Computed values

Q: What does PBE+U give for CoGa12Gd4 (#229)?
A: The calculated gap between filled and empty bands at the mesh's k-points, which can be wider than the band gap (0 if under 0.1 eV) is 0.00 eV.

Q: What does GFN1-xTB (tight binding) give for ordered InP0.5As0.5 (#115) (+2% uniaxial strain along [001], other dimensions held)?
A: The energy relative to the unstrained cell is 2.593 meV/atom and the uniaxial stress, positive in tension is 1.508 GPa.

Task: estimate the r2SCAN result for tetragonal cesium superoxide (+2% biaxial strain in the (001) plane, other dimensions held).
Answer: density of states within about 0.2 eV of the Fermi level 2.330 states/eV per atom, mean Fermi velocity 0.906 10⁵ m/s, energy relative to the unstrained cell 3.147 meV/atom and mean in-plane stress, positive in tension 1.012 GPa

Task: estimate the PBEsol result for Al2Ga (#139) (-1.6% uniaxial strain along [100]) (remark: doubtful: the k-mesh, or the interpolation on it, may be too coarse).
Answer: density of states within about 0.2 eV of the Fermi level 0.345 states/eV per atom, mean Fermi velocity 13.22 10⁵ m/s, energy relative to the unstrained cell 1.492 meV/atom and uniaxial stress, positive in tension -1.554 GPa

Task: estimate the PBEsol result for A-type Y2O3 (P-3m1).
Answer: elastic constant C33 181.4 GPa and elastic constant C44 87.15 GPa

Task: estimate the PBE result for CsTlBrF2 (Imm2).
Answer: energy of formation -1.9 eV per atom

Task: estimate the r2SCAN result for Cd2MgS4Sn (#156).
Answer: mean electron mass 0.80 electron masses

Q: What does SCAN give for NbSe2Te2Y (#187) (on the lattice of InNbSe2Te2)?
A: The density of states within about 0.2 eV of the Fermi level is 1.024 states/eV per atom.

Task: estimate the HSE06@PBE result for ordered Sb2Se1.5Te1.5 (#12) (+4.5% shear strain between [010] and [100]).
Answer: calculated band gap 0.0 eV
In experiments on unstrained Sb2Se1.5Te1.5 (alloy), the optical gap is 0.09 eV (optical properties).

Q: What does SevenNet-0 (machine-learned potential) give for CoMnTe4Zr12 (#189) (+2% biaxial strain in the (0001) plane)?
A: The energy relative to the unstrained cell is 7.050 meV/atom and the mean in-plane stress, positive in tension is 2.614 GPa.

Q: What does LDA give for naquite (iron monosilicide)?
A: The volume is 11 Å³ per atom.

Task: estimate the PBEsol result for LiNaNb2O6 (#146) (-3.6% biaxial strain in the (0001) plane).
Answer: lattice constant a 5.143 Å, lattice constant c 14.15 Å, density 4.790 g/cm³, mean distance to the nearest neighbour 1.928 Å, shortest distance from Nb to its first shell of neighbours 1.869 Å and longest distance from Nb to its first shell of neighbours 2.104 Å

Task: estimate the MACE-MPA-0 (machine-learned potential) result for O6PbSrTi2 (#38).
Answer: shear modulus (Hill average) 40.86 GPa, Young's modulus (Hill average) 102.0 GPa, Poisson's ratio (Hill average) 0.249, longitudinal speed of sound in a polycrystal 4.596 km/s, transverse speed of sound in a polycrystal 2.658 km/s and elastic Debye temperature 364.7 K

Task: estimate the PBE result for GaInO6Sc2 (#146) (remark: doubtful).
Answer: hole mass (harmonic mean over directions) 1.812 m_e

Q: What does PET-OMAD-S (machine-learned potential) give for platinum monogermanide (#216)?
A: The longitudinal speed of sound in a polycrystal is 3.316 km/s, the transverse speed of sound in a polycrystal is 0.379 km/s and the elastic Debye temperature is 46.63 K.
As measured, PtGe (orthorhombic MnP-type, Pnma) has a Debye temperature of 274 K (ceramic, calorimetric, low-temperature specific heat fit below 6 K).

Task: estimate the PBE result for Mg2Se3TeZn2 (#42) (-1.5% biaxial strain in the (001) plane).
Answer: volume 26 Å³ per atom

Task: estimate the PBE result for L10 NiFe (P4/mmm).
Answer: volume 11 Å³ per atom
As measured, it has a volume of 11.49 Å³/atom (diffraction).

Q: What does r²SCAN+D3(BJ) give for Pt2S7SeSn2 (#8) (+1.5% uniaxial strain along [100])?
A: The longest distance from Pt to its first shell of neighbours is 2.494 Å and the mean transverse strain is -0.312 %.

Q: What does LAK give for BaO6SbTa (#216) (remark: doubtful)?
A: The hole mass (harmonic mean over directions) is 1.496 m_e.

Q: What does EAM (force field) give for Al6TiW (#123) (remark: doubtful: it relaxed to a cell whose proportions differ from the given one's by over 8%; without LO-TO splitting)?
A: The top optical phonon is 286 cm⁻¹.

Q: What does AM05 give for L12 AuCu3?
A: The density of states within about 0.2 eV of the Fermi level is 0.287 states/eV per atom, the mean Fermi velocity is 8.853 10⁵ m/s, the shear modulus (Hill average) is 50.75 GPa, the Young's modulus (Hill average) is 138.6 GPa, the elastic constant C11 is 197.4 GPa and the elastic constant C12 is 158.6 GPa.
Measurements on AuCu3 (Pm-3m) find a C11 of 190.7 GPa (single crystal) and a C12 of 138.3 GPa (fcc, single crystal, ordered). Measurements on AuCu3 (fcc, Fm-3m) find a Young's modulus of 114.74 GPa (polycrystal).

Task: estimate the GW (G0W0 from PBE) result for rutile TiO2 (P42/mnm) (+1.5% biaxial strain in the (001) plane).
Answer: calculated smallest direct gap 3.279 eV
In the lab, unstrained TiO2 (rutile, P42/mnm) shows a smallest direct gap of 3.2 eV.

Task: estimate the HSE06@PBE result for Br8FNTl12 (#83) (+3% shear strain between [001] and [100]).
Answer: calculated band gap 1.7 eV

Q: What does SevenNet-l3i5 (machine-learned potential) give for MgCdZn2O4 (Pm) (+1.5% shear strain between [100] and [010])?
A: The energy relative to the unstrained cell is 0.294 meV/atom and the shear stress is 0.468 GPa.